Calculated properties

Tl4TiS4 in P-1; r²SCAN+rVV10; volume: 25.0 Å³ per atom
BeSi4O9 in C2; HSE06; volume: 12.1 Å³ per atom
CuGa2O3(OH) in P21/m; r²SCAN+D4; volume: 9.7 Å³ per atom
Zr10ON10 in P3m1; r2SCAN; volume: 12.2 Å³ per atom
AlCsSi in P4/nmm; r2SCAN; volume: 29.2 Å³ per atom
MoLi2O4 in I-42d; r2SCAN; volume: 12.4 Å³ per atom; vs measured: MoLi2O4 (R-3): volume 13.49 Å³/atom (150 K, diffraction)
SnMgTlCsO4 in P4/nmm; HSE06; volume: 17.2 Å³ per atom
CoRhZnTe in P-4m2; r2SCAN; volume: 18.6 Å³ per atom
ThSiC2 in P2_1/c, without spin polarization; r2SCAN; volume: 16.5 Å³ per atom
GaPt2O6 in P4_2/mnm; r2SCAN; volume: 10.5 Å³ per atom
monticellite (CaMgSiO4) in Pnma; r2SCAN; volume: 12.1 Å³ per atom; vs measured: volume 12.20 Å³/atom (diffraction)
Zn2P2S6 in R-3; optB86b-vdW; volume: 19.7 Å³ per atom
Ta2O3(OH)4·5H2O in C2; r²SCAN+rVV10; volume: 8.6 Å³ per atom
orthorhombic HfCaO3 in Pnma; r2SCAN; volume: 12.7 Å³ per atom
Ga2BeO4 in R-3; r²SCAN+rVV10; volume: 11.0 Å³ per atom
Au2NbTi2B4 in P-3; r2SCAN; volume: 11.8 Å³ per atom